Computed values

Task: estimate the r²SCAN result for ceria (CeO2) [Fm-3m].
Answer: shear modulus 78 GPa and Young's modulus 206 GPa
Experiment gives CeO2 (Fm-3m) a shear modulus of 82.7 GPa (cubic fluorite, ceramic, ultrasonic shear sound speed and XRD density) and a Young's modulus of 249 GPa (fluorite, polycrystal, 298 K).

Task: estimate the r²SCAN result for hexagonal zirconium monoxide.
Answer: shear modulus 127 GPa and Young's modulus 317 GPa

Q: What does r2SCAN+rVV10 give for HgPb4 [R-3m]?
A: The density is 11.72 g/cm³, the energy above competing phases is 10 meV/atom, the cohesive energy is 2.62 eV/atom and the states at Fermi level is 0.48 per eV per atom.
In the lab, Hg0.2Pb0.8 (fcc solid solution, Fm-3m) shows a density of 11.8 g/cm³ (X-ray density).

Task: estimate the r²SCAN result for tetragonal Ti₂TaTl [P4/mmm].
Answer: largest atomic moment 0.54 μB, magnetisation 0.00 T, size of the spin polarisation at Fermi level 0.00 % and lead of parallel spins over the best other order -6 meV per magnetic atom

Task: estimate the r2SCAN+U result for Ti9O17 [P-1].
Answer: density 4.23 g/cm³ and energy above competing phases 5 meV/atom

Task: estimate the RPBE result for the (01-11) surface of trigonal U₂C₂Se [P-3m1] (slab: large).
Answer: adsorption energy of H by RPBE -0.34 eV, adsorption energy of CH3 by RPBE 0.47 eV and adsorption energy of H less that of CH3 by RPBE -0.81 eV

Task: estimate the r²SCAN result for MnCo2Ga3 [P-3m1].
Answer: volume 12.5 Å³/atom

Task: estimate the r2SCAN+rVV10 result for Td-niobium iridium tetratelluride.
Answer: barrier to sliding 4.84 meV/Å² and barrier to sliding, at the harder gap if there are two 4.84 meV/Å²

Task: estimate the r2SCAN+rVV10 result for orthorhombic Hg₂TeS [Pna2₁].
Answer: volume 29.9 Å³/atom

Task: estimate the r²SCAN result for the (100) surface of tetragonal Hf₄ZrMnSb₂ [I4/mcm].
Answer: work function 4.17 eV

Q: What does r²SCAN give for tetragonal AcNb₄O₆ [P4/mmm]?
A: The volume is 12.9 Å³/atom.

Task: estimate the r²SCAN result for rhombohedral ScNbN₂ [R-3m].
Answer: formation energy -1.74 eV/atom

Q: What does r²SCAN give for ScAlN2 [Pna21]?
A: The bulk modulus is 166 GPa.

Q: What does HSE06, as a correction to r2SCAN+rVV10 give for the (11-20) surface of ilmenite zinc metastannate?
A: The ionisation energy by HSE06 is 8.91 eV and the electron affinity by HSE06 is 5.51 eV.

Task: estimate the r²SCAN result for the (021) surface of monoclinic Li₂RuO₃ (lithium ruthenate) [C2/m].
Answer: surface energy 1.23 J/m2

Task: estimate the DD-r2SCANH with spin-orbit coupling result for wurtzite CdS [P63mc].
Answer: excess of the least direct gap over the band gap by DD-r2SCANH 0.00 eV

Q: What does r2SCAN+rVV10, against HSE06's band edges give for a N dopant on a S site in orthorhombic germanium monosulfide [Pnma]?
A: The defect's acceptor level, above the valence-band top is 0.24 eV, the defect's deepest level, from the nearer band edge is 0.24 eV, the peak of the defect's emission is 1.24 eV and the defect's classical barrier to capture is 1.86 eV.

Task: estimate the PBEsol result for Sr3Pt2Zn [Pnma].
Answer: shear modulus 19 GPa and Young's modulus 50 GPa

Q: What does r²SCAN give for the (100) surface of TcFe4 [Fmmm]?
A: The work function is 3.89 eV.

Task: estimate the HSE06 result for cubic Ag₃Ge₅P₆ [I-43m].
Answer: formation energy -0.06 eV/atom

Q: What does r2SCANh give for orthorhombic NaCu₃O₂ [Ibam]?
A: The magnetic moment is 0.00 μB/atom.

Task: estimate the r²SCAN result for Zn4Sn3RuP16O48 [P1].
Answer: formation energy -2.08 eV/atom

Q: What does r2SCAN+rVV10 give for hexagonal BaSn₃ [P6₃/mmc]?
A: The elongation of the equilibrium shape is 1, the flatness of the equilibrium shape is 1.22, the share of the equilibrium shape on its main form of face is 47 %, the mean surface energy of the equilibrium shape is 0.522 J/m², the formation energy of a 5 nm particle is -0.411 eV per atom and the sphericity of the equilibrium shape is 0.95.

Q: What does r²SCAN give for hexagonal Sc₅Sn₃ [P6₃/mcm]?
A: The density is 5.15 g/cm³, the energy above competing phases is -82 meV/atom, the cohesive energy is 4.49 eV/atom and the states at Fermi level is 0.62 per eV per atom.

Q: What does r²SCAN give for the (104) surface of tetragonal HoRh₂Ge₂ [I4/mmm]?
A: The surface energy is 1.37 J/m2.

Q: What does HSE06 give for LiNiPO4 [Pnma]?
A: The theoretical least direct gap is 5.70 eV.
In experiments on LiNiPO4 (Pnma), the optical gap is 5.1 eV (powder, main absorption edge in diffuse reflectance).

Task: estimate the r²SCAN result for the (100) surface of spinel Lu₂MnS₄ (remark: may be polar).
Answer: surface energy 0.82 J/m2

Task: estimate the r2SCAN+rVV10 result for La4Mg3In [R-3m].
Answer: elongation of the equilibrium shape 1.02, flatness of the equilibrium shape 1, mean surface energy of the equilibrium shape 0.96 J/m², formation energy of a 5 nm particle -0.021 eV per atom and sphericity of the equilibrium shape 0.94

Task: estimate the a hydrogen-like model (on r2SCAN's band mass) result for an Y dopant on a Mg site in trigonal MgZnO₂ [P3m1] (remark: a hydrogen-like estimate).
Answer: defect's donor level by HSE06, below the conduction-band bottom 0.08 eV and defect's deepest level by HSE06, from the nearer band edge 0.08 eV

Task: estimate the r²SCAN result for tetragonal W₂MnB₂ [P4/mbm].
Answer: theoretical band gap 0.00 eV

Q: What does r²SCAN give for monoclinic Co₂Ge₃ [C2/c]?
A: The shear modulus is 66 GPa and the Young's modulus is 169 GPa.

Q: What does r²SCAN give for the (100) surface of Ca2Cu2Si [C2/c]?
A: The work function is 2.44 eV.